Q: What does HSE06 give for a neutral Ta vacancy (site 3 of 3) in Ta3MoAs3P in Cm (24-atom cell, from the pure elements) (remark: doubtful: it includes the strain energy of another functional's geometry)?
A: The formation enthalpy is 2.7 eV.

Q: What does HSEsol give for the (110) surface of ReGaSi in P4/nmm (6.7 Å film)?
A: The calculated band gap Eg is 0.0 eV.

Task: estimate the HSE06 result for a (010)-oriented Ge3SiC surface in Cm (film thickness 3.7 Å).
Answer: EA 4.1 eV

Q: What does HSE06 give for C substituting for Si in Zn2SiO4 in I-42d (1 in 8)?
A: The calculated width of the largest electronic gap close to EF is 4.566 eV and the calculated HOMO-LUMO energy gap ΔEHL is 4.566 eV.
Experiment gives undoped Zn2SiO4 (willemite, R-3) a band gap of 5.4 eV.

Q: What does TASK give for a (001)-oriented AlAuTa surface in P4/nmm (film thickness 8.7 Å) (remark: doubtful)?
A: The work function is 3.9 eV.

Task: estimate the HSE06 result for the (101) surface of Nb4VGa3 in I4/mcm (6.7 Å film).
Answer: work function 3.8 eV

Task: estimate the r2SCAN result for cadmium on the indium site (site 1 of 5) in Al2In5NP6 in Cm (dopant: Cd, 20%).
Answer: lattice parameter a 17.55 Å, b lattice parameter 3.950 Å, lattice parameter c 9.854 Å, average distance from the impurity site to the 4 nearest atoms 2.455 Å and volume change per atom 0.343 %

Q: What does optB88-vdW give for a 2D sheet of TiZr2S4Se2 in Cm (2-layer)?
A: The direction-averaged hole mass mh (harmonic mean) is 0.237 m_0.

Task: estimate the r2SCAN result for a (110)-oriented Mn5WTa4 surface in P4/mmm (film thickness 8.5 Å).
Answer: density of electronic states g(E) within roughly 0.2 eV on either side of the Fermi level 0.752 states/eV per atom

Task: estimate the PET-OMAD-S (machine-learned potential) result for silver on the gold site in AuYSi in P31m (1 out of 9).
Answer: substitutional energy 0.6 eV

Task: estimate the TM result for the neutral hydrogen interstitial in UCa3O6 in R-3 (40-atom host supercell).
Answer: net magnetic moment of the simulation cell (spin only) 1 Bohr magnetons and maximum site-projected spin moment 0.610 Bohr magnetons

Q: What does HSE06 give for neutral palladium on the yttrium site (4-fold site) in Pd2Y3 in P4/mbm (30-atom host supercell)?
A: The density of electronic states g(E) within roughly 0.4 eV on either side of the Fermi level is 0.734 states/eV per atom.

Task: estimate the r2SCAN result for manganese on the aluminum site (next to 8 Al and 4 Ti) in r-Al2Ti (1 out of 16).
Answer: density of electronic states g(E) within roughly 0.4 eV on either side of the Fermi level 0.470 states/eV per atom, spin polarisation near the Fermi level -6.37 %, net magnetic moment of the simulation cell (spin only) 3.027 Bohr magnetons and maximum site-projected spin moment 3.477 Bohr magnetons

Task: estimate the N12-SX result for a (110)-oriented BaGeAs2 surface in I-42d (film thickness 15.8 Å).
Answer: calculated minimum direct energy gap 1.554 eV

Task: estimate the optB88-vdW result for NiMoSrP2 in I-4m2.
Answer: density of electronic states g(E) within roughly 0.4 eV on either side of the Fermi level 0.504 states/eV per atom

Task: estimate the PBEsol result for tin on the gallium site in GaNb4C2P in P-6m2 (1 out of 4).
Answer: substitutional energy 0.3 eV

Task: estimate the HSE06 result for a (110)-oriented CoRuMgSi surface in F-43m (film thickness 12.3 Å).
Answer: calculated band gap Eg 0.0 eV

Q: What does PBEsol give for a (11-20)-oriented HgCd2MgTe4 surface in R3m (film thickness 11.5 Å)?
A: The EA is 4.1 eV.

Task: estimate the r2SCAN result for lutetium on the titanium site (site 3 of 3) in Ti6Ba2O13 in C2/m (1 out of 12).
Answer: density of electronic states g(E) within roughly 0.4 eV on either side of the Fermi level 0.306 states/eV per atom

Task: estimate the r2SCAN result for a neutral Li vacancy (site 2 of 2) in Li2CuAs in P-3m1 (32-atom cell).
Answer: density of electronic states g(E) within roughly 0.4 eV on either side of the Fermi level 0.091 states/eV per atom

Task: estimate the PBEsol result for a neutral vacant aluminum site (site 3 of 3) in Al8CoLa2 in P4/mmm (33-atom host supercell).
Answer: density of electronic states g(E) within roughly 0.4 eV on either side of the Fermi level 0.428 states/eV per atom

Task: estimate the PBEsol result for arsenic on the sulfur site (site 1 of 2) in SrB2S4 in P2/m (1 out of 16).
Answer: calculated width of the largest electronic gap close to EF 1.371 eV and calculated HOMO-LUMO energy gap ΔEHL 0.282 eV

Q: What does N12 give for a 2D sheet of Ge6SnTe8 in R-3 (number of layers: 1)?
A: The EA is 4.6 eV.

Q: What does HSE12+SOC give for V2BiYO8 in I-4m2?
A: The calculated band gap Eg is 4.4 eV.
Experimentally, Bi0.5Y0.5VO4 (alloy, I41/amd) has a band gap of 2.7 eV (diffuse reflectance onset).